First-principles data

At the r2SCAN+rVV10 level, a neutral bromine monovacancy (V(Br)) (site 1 of 2) in Rb4AuBr3 in Cmmm, #65 (32-atom cell, from the pure elements) shows an E_f of 4.5 eV.
According to r²SCAN, neutral copper at an interstitial site (Cu(i)) in VSbO5 in C2/c, #15 (28-atom cell) has a max. displacement of host atoms of 0.325 angstrom.
According to r2SCAN+rVV10, GeSe in R-3m, #166 has a volume per atom of 24 Å^3/atom. Experiment gives GeSe (Pnma) a volume of 22.91 Å³/atom (diffraction).
According to LAK, the (001) face of TlCl in Fm-3m, #225 (12.7 Å film) has an electron affinity of 2.4 eV.
At the r²SCAN level, LaAgO in P4/nmm, #129 shows a lattice parameter along the a axis of 4.055 angstrom, a cell parameter along the c axis of 7.781 angstrom, a theoretical density of 6.820 g cm⁻³, an avg. NN distance rNN of 2.593 angstrom and a min. internuclear distance of 2.367 angstrom.
According to GGA-PBEsol, Sc2Rh4Pt2B in I4/mmm, #139 has a bulk modulus K of 224 GPa.
According to HSE, a chlorine-for-selenium substitution (Cl(Se)) (next to 3 Cu and 1 Ge) in orthorhombic Cu2GeSe3 (1 in 15) (remark: doubtful: it includes the strain energy of another functional's geometry) has a substitution energy of 0.5 eV.
According to r²SCAN, a neutral gallium monovacancy (V(Ga)) (site 6 of 6) in Ga6AlAs6Sb in R3m, #160 (42-atom cell, from the pure elements) has an E_f of 2.5 eV.
According to optPBE-vdW, the (010) face of MgCu2SiSe3Te in Cm, #8 (4.1 Å film) has a VBM depth below vacuum of 5.6 eV.
At the GGA-PBEsol level, Ta8W in I4/mmm, #139 shows a density of states N(E) averaged over approximately EF ± 0.2 eV of 1.185 states/eV per atom, a G_VRH of 79.03 GPa, a Young's modulus (Voigt–Reuss–Hill average) of 211.6 GPa, a single-crystal elastic constant C11 of 319.8 GPa, a single-crystal elastic constant C12 of 170.3 GPa and a single-crystal elastic constant C13 of 164.8 GPa.
At the r2SCAN+D4 level, a gallium-for-mercury substitution (Ga(Hg)) in Mg3Cd2HgS6 in P3m1, #156 (1 in 4) shows a substitution energy of -0.3 eV.
According to GGA-PBEsol, the (11-20) surface of BaPt3 in R-3m (4.5 Å film) has a work function φ of 4.6 eV.